ordered W0.5Mo0.5 [#227] by r2SCAN => calculated E_gap 0.00 eV
BaMg2P2 (barium magnesium phosphide) [#139] by PBEsol on HSE06 bands + spin-orbit coupling => direction-averaged μe at room temperature 100.5 cm2/V·s, in-plane (basal) electron mobility at room temperature 98.46 cm2/V·s, electron mobility (∥ c, 300 K) 104.6 cm2/V·s, directionally averaged hole mobility at room temperature 31.94 cm2/V·s, hole mobility perpendicular to the c axis at room temperature 23.81 cm2/V·s, hole mobility parallel to c at room temperature 48.19 cm2/V·s
K2PtF4 (potassium platinum fluoride) [#123] by PBEsol => elastic stiffness coefficient c33 39.99 GPa, elastic stiffness coefficient c44 11.72 GPa, Poisson's ratio (Hill) 0.275, longitudinal wave speed cL in a polycrystal 2.932 km/s, aggregate shear-wave velocity VS 1.634 km/s, Debye temperature from elastic constants 206.3 K
Zn3STe2 [#44] by PET-MAD-S 1.6 (machine-learned potential) => lowest zone-center optical phonon frequency (negative if imaginary) 59.63 cm-1
ordered Sc0.75Ga0.25N [#65] by PBEsol => Hill shear modulus 136.0 GPa, modulus of elasticity (Hill average) 335.8 GPa, Poisson's ratio (Hill) 0.235, longitudinal wave speed cL in a polycrystal 8.855 km/s, aggregate shear-wave velocity VS 5.213 km/s
cubic antiperovskite Ca3SnO by HSE06 (remark: without LO-TO splitting) => highest optical phonon frequency at Γ 290 cm-1
intermetallic TaTi3V2Cu2 [#25] by r2SCAN+D3(BJ) => volume per atom 14.3 Å³ per atom
Cu2InAlSe4 (copper indium aluminum selenide) [#82] by WC => E_form -0.45 eV atom⁻¹
Ca2LaNbO6 (calcium lanthanum niobium oxide) [#12] by RPA@r2SCAN => E_form -3.19 eV atom⁻¹
CsKAuP [P21/m], at 2 GPa by r2SCAN => lowest zone-center optical phonon frequency (negative if imaginary) 40.92 cm-1
wurtzite InAs, +0.8% axial strain in the [0001] direction by PET-MAD-S 1.6+D3(BJ) (machine-learned potential) (remark: without LO-TO splitting) => highest optical phonon frequency at Γ 213 cm-1 [lab value: InAs (P63mc): highest zone-centre phonon 217.2 cm⁻¹ (nanostructure, 78 K, Raman scattering)]
ZrMoN (zirconium molybdenum nitride) [#129], at 8 GPa by r2SCAN => lowest zone-center optical phonon frequency (negative if imaginary) 140.6 cm-1